First-principles data

crystal & space group & system & theory & remark & volume [Å³/atom] & measured \\
\hline
SnGe6Si & Cm, No. 8 & - & PET-OMAD-S (machine-learned potential) & - & 23.8 & - \\
layered perovskite MoSr2O4 & I4/mmm, No. 139 & +0.8% biaxial strain in the (100) plane & GGA-PBEsol & - & 13.9 & - \\
Ni3Co3Mo2 & Pmmm, No. 47 & - & PET-OMat-S (machine-learned potential) & - & 11.7 & - \\
B6N5As & Cm, No. 8 & - & r2SCAN meta-GGA & - & 7.1 & - \\
hcp Mn & - & - & MACE-MPA-0 (machine-learned potential) & - & 11.0 & Mn (I-43m): volume 12.20 Å³/atom (diffraction) \\
B2NSb & P-6m2, No. 187 & - & optB88-vdW & - & 15.9 & - \\
Zr2PbBaO6 & Pmm2, No. 25 & +1% uniaxial strain along [001] & GGA-PBEsol & - & 14.5 & - \\
Pd5Ti & F-43m, No. 216 & - & MACE-MPA-0 (machine-learned potential) & - & 16.4 & - \\
wurtzite HgSe & - & - & GGA-PBEsol & doubtful & 29.1 & HgSe (F-43m): volume 27.98 Å³/atom (diffraction) \\
Sn4CdSeTe4 & I4mm, No. 107 & - & GGA-PBE & - & 31.1 & - \\
MnFeNi6 & P4/mmm & +1% biaxial strain in the (100) plane & MACE-MPA-0 (machine-learned potential) & - & 11.4 & - \\
wurtzite InN & - & +1% biaxial strain in the (0001) plane & GGA-PBE & - & 16.2 & unstrained InN (P63mc): volume 15.39 Å³/atom (diffraction) \\